Calculated properties

Task: estimate the optB86b-vdW result for NbAu2 in P6/mmm (P = 8 GPa).
Answer: mean atomic volume 16.5 A^3/atom
Experiment gives NbAu2 (P6/mmm) at ambient pressure a volume of 16.69 Å³/atom (diffraction).

Q: What does Tersoff (force field) give for GeSi2 in Imma (biaxially strained by -2% in the (001) plane)?
A: The mean atomic volume is 20.4 A^3/atom.

Q: What does PET-MAD-S 1.6 (machine-learned potential) give for Y2CN2O2 in P-3m1?
A: The mean atomic volume is 13.9 A^3/atom.

Task: estimate the PET-OMat-S (machine-learned potential) result for MgHf2Au3 in P4/mmm (P = 5 GPa).
Answer: mean atomic volume 18.2 A^3/atom

Q: What does optB88-vdW give for Zn2GeO4 in Cmmm?
A: The mean atomic volume is 10.9 A^3/atom.
In experiments on Zn2GeO4 (R-3), the volume is 13.41 Å³/atom (diffraction).

Q: What does HSE06 give for W2RuIr in I4/mmm?
A: The mean atomic volume is 14.6 A^3/atom.

Q: What does PET-OMAD-S (machine-learned potential) give for RbY2InS4 in P-6m2?
A: The mean atomic volume is 25.5 A^3/atom.

Task: estimate the MS-B86bl result for SrCa2LaRu in P4/mmm.
Answer: mean atomic volume 37.5 A^3/atom